DFT results

crystal  symmetry  case  observed  theory  remark  mean atomic volume [Å³/atom]
ordered Sn<sub>0.25</sub>Si<sub>0.75</sub>  P-4m2  +3% equibiaxial strain in (001)  -  PBE  -  24.7
M-YTaO4  C2/c  -  YTaO4 (P2/c): volume = 12.22 Å³/atom (diffraction)  r2SCAN  -  12.3
Pd<sub>3</sub>PtSi<sub>4</sub>  Amm2  -  -  PBEsol  -  14.1
zinc-blende Sn<sub>0.5</sub>Ge<sub>0.5</sub>  -  under 4.5 GPa  -  PET-OMat-S (machine-learned potential)  -  27.7
Hg<sub>3</sub>SSe<sub>2</sub>TeZn  Pm  +2% equibiaxial strain in (001)  -  Stillinger-Weber (force field)  -  27.7
Ga2PAs  Cm  -  -  PBE  -  22.2
NbMo2WSe8  Pmm2  -1.5% biaxial strain in the (010) plane  -  GFN1-xTB (tight binding)  doubtful: it relaxed to a cell whose proportions differ from the given one's by over 8%  18.4
K4ZnP2  R-3m  -0.5% biaxial strain in the (0001) plane  unstrained K4ZnP2 (R-3m): volume = 34.53 Å³/atom (diffraction)  PBE  -  34.4
ordered Hf<sub>0.25</sub>Ti<sub>0.75</sub>N  C2/m  -1% equibiaxial strain in (100)  -  PBE  -  10.1
FeLi<sub>2</sub>P<sub>2</sub>Se<sub>6</sub>  P312  -  -  PBEsol  -  20.8
Cd5SeTe4  I-4  +1.5% uniaxial strain along [110]  -  PET-OMat-S+D3(BJ) (machine-learned potential)  -  33.5
CrHfN<sub>2</sub>  P-6  -  -  PET-OMat-S (machine-learned potential)  not the ground state  10.7
ordered GaP<sub>0.25</sub>Sb<sub>0.75</sub>  Pmm2  -  -  PBE  -  27.5
Ag<sub>3</sub>Cu<sub>3</sub>Sn<sub>2</sub>  Pm  -  -  revPBE  -  17.7
ScVC2  R-3m  -0.75% biaxial strain in the (0001) plane  -  LDA  -  9.9
ordered Mg<sub>0.5</sub>Zn<sub>0.5</sub>Te  P3m1  -  -  PBEsol  -  30.5
P<sub>2</sub>S<sub>5</sub> (diphosphorus pentasulfide)  Fdd2  -  -  r2SCAN  -  25.3
PbF<sub>2</sub> (lead(II) fluoride)  P2<sub>1</sub>2<sub>1</sub>2<sub>1</sub>  -  PbF2 (Fm-3m): volume = 18.02 Å³/atom (diffraction)  PBEsol  -  17.7
RbYAl8  C2/m  +0.5% biaxial strain in the (010) plane  -  LDA  -  20.9
Mo<sub>2</sub>N<sub>3</sub>W  C2/m  C2/m ordering, 33% unlike pairs  -  r2SCAN  -  10.0
ordered Hf<sub>0.25</sub>Ti<sub>0.75</sub>Si  Pm  -1.5% strain applied along the [100] axis  -  PET-OMat-S (machine-learned potential)  -  15.4
ZrTiMo4N6  P-3m1  +2.25% biaxial strain in the (0001) plane  -  PBEsol  -  10.4
K<sub>2</sub>NbO<sub>6</sub>Ta  P4/mmm  under 15 GPa  -  PBE  -  12.2
Hf<sub>2</sub>NbSi<sub>4</sub>Zr  Pmm2  -  -  PET-OMat-S (machine-learned potential)  -  17.4